Computed values

crystal  space group  system  theory  remark  result  experiment
AgAu₂Zn  P4/mmm  at 12 GPa  MS-B86bl  -  volume per atom 15.1 Å³ per atom  -
CaCrOSe  Pmn21  -  PBEsol  -  formation energy -1.55 eV atom⁻¹  -
Cd₂CuGaS₄  I-4  -  HSE06  -  lowest q = 0 optical phonon frequency ν_opt (minus sign if imaginary) 64.60 cm⁻¹  -
TiAuIn  P63/mmc  -  TM  -  volume per atom 18.2 Å³ per atom  -
MgSn2S2Se  I4/mmm  -  HSE06  -  formation energy -0.69 eV atom⁻¹  -
ScRuNiZn  Pmmm  -  PET-OMat-S (machine-learned potential)  without LO-TO splitting  highest phonon wavenumber at q = 0 (without LO–TO splitting) 267 cm⁻¹  -
TaNbSi  Fmmm  -  r2SCAN+SOC  -  volume per atom 16.1 Å³ per atom  -
PdRhY₂  P4/mmm  -  PET-OMAD-S (machine-learned potential)  -  modulus of rigidity (Hill average) 31.44 GPa; E_VRH 85.37 GPa; C11 135.4 GPa; C12 83.94 GPa; C13 79.98 GPa; C33 142.1 GPa  -
ZrNbP2  R3m  -  r2SCAN  -  electronic density of states near the Fermi level (within about 0.2 eV) 0.566 states/eV per atom; avg. Fermi velocity v_F 4.137 10⁵ m/s; polarization-averaged intraband plasma energy 4.055 eV; ab-plane unscreened plasma frequency 3.879 eV; ħω_p,c 4.386 eV; orientation-averaged ρλ product 13.07 10⁻¹⁶ Ω m²  -
Cd₂PbSe₄Zn  Pm  under biaxial strain of +2.4% in the (001) plane, other dimensions fixed  r2SCAN  -  total energy per atom referenced to zero strain 7.883 meV atom⁻¹; average in-plane normal stress (+ tensile, − compressive) 1.772 GPa  -
PS₃Sn  R-3  -3% [11-20] uniaxial strain  LDA  doubtful: the cells may differ in a second way, such as a distortion that only some of them made, so their differences needn't come from the stated change  total energy per atom referenced to zero strain -0.319 meV atom⁻¹; tension-positive uniaxial stress 0.160 GPa  -
CaCo2SiSb  I4mm  -  HSE06  without LO-TO splitting  highest phonon wavenumber at q = 0 (without LO–TO splitting) 387 cm⁻¹  -
AsPSiZn  I2₁2₁2₁  -  WC  -  volume per atom 20.4 Å³ per atom  -
CdGe₂P₄Si  Fmm2  -  PBEsol  -  computed band-gap energy 0.00 eV  -
chalcopyrite magnesium silicon diphosphide  -  +1% [110] uniaxial strain  SevenNet-0 (machine-learned potential)  -  volume per atom 21.2 Å³ per atom  unstrained MgSiP2 (I-42d): volume 20.65 Å³/atom (diffraction)
CHf₃N₃Ti  Immm  -  PBEsol+DMFT  -  largest long-lived d-shell local moment in the paramagnetic state 0.112 μB; maximum equal-time d-shell moment 1.449 μB; quasiparticle mass enhancement 1/Z 1.094  -
Cl₆CsInKSc  R3  -  PBEsol  -  volume per atom 30.9 Å³ per atom  -
trilithium vanadate (Li₃VO₄)  I-42m  -  PBEsol  -  lowest q = 0 optical phonon frequency ν_opt (minus sign if imaginary) 234.0 cm⁻¹; ε_∞ (isotropic average) 3.267; mean long-wavelength refractive index 1.808; Δn (n_e − n_o) -0.003  -
Ga₂Ru  Fddd  at 3 GPa  HSE06  -  computed band-gap energy 0.62 eV  Ga2Ru (Fddd) at ambient pressure: band gap 0.42 eV (thermal gap)
SrLaPt2Zn2  P-3m1  -  BEEF-vdW  -  K_0 59 GPa  -
InIrRhTi  I-4m2  -0.5% (001) biaxial strain  LDA  -  computed band-gap energy 0.00 eV  -
Ti4GaSn  P-6m2  -3% biaxial strain in the (11-20) plane  r2SCAN  without LO-TO splitting  highest phonon wavenumber at q = 0 (without LO–TO splitting) 346 cm⁻¹  -
S₂Se₄Ti₃  P3m1  +1% (0001) biaxial strain  r2SCAN  -  electronic density of states near the Fermi level (within about 0.2 eV) 0.187 states/eV per atom  -
La2Al3Si  Pmm2  -  SevenNet-0 (machine-learned potential)  without LO-TO splitting  highest phonon wavenumber at q = 0 (without LO–TO splitting) 338 cm⁻¹  -